CsSiS3 (P-1), [100] axis strained uniaxially by -0.75% | r2SCAN | atomic volume 28.3 A^3/atom
Zr2SnS6 (P-3m1) | r2SCAN+rVV10 (remark: without LO-TO splitting) | highest optical phonon frequency at Γ 359 cm^-1
Ti2W5 (R-3m) | PET-OMAD-S (machine-learned potential) | incompressibility 226 GPa
ZrAg4 (I4/m) | rVV10 | atomic volume 18.8 A^3/atom
Fe2NiSi (Imm2) | PBEsol+DMFT | largest screened d-shell local moment in the paramagnetic phase 2.337 μB | maximum instantaneous local moment of a d shell 2.600 μB
YScIn2N4 (P4/mmm), under biaxial strain of +1.2% in the (001) plane | PET-OMAD-S (machine-learned potential) | atomic volume 13.0 A^3/atom
CdSb2 (P4_32_12) | PET-OMAD-S+D3(BJ) (machine-learned potential) | enthalpy of formation 0.16 eV/atom
BaGaAlSe4 (P4/nbm) | PET-OMat-S (machine-learned potential) | G_Hill 13.80 GPa | aggregate Young's modulus Y (VRH) 35.17 GPa | C11 41.58 GPa | C12 16.50 GPa | C13 13.24 GPa | C33 68.43 GPa
Hf2PtAl3 (Cmmm), with the lattice vectors of Ti2PtAl3 | PET-OMat-S (machine-learned potential) | lowest Γ-point phonon frequency excluding acoustic modes (imaginary reported as negative) 114.0 cm^-1
Pb3Zn2Se5 (R3m) | r2SCAN+rVV10 | calculated smallest direct gap 1.056 eV
beta-WB (Cmcm), +1% uniaxial strain along [001] | PBEsol | atomic volume 10.3 A^3/atom [experimental value: unstrained WB (I41/amd): volume = 10.27 Å³/atom (diffraction)]
In6P2As3Sb (P3m1) | optB86b-vdW | enthalpy of formation -0.13 eV/atom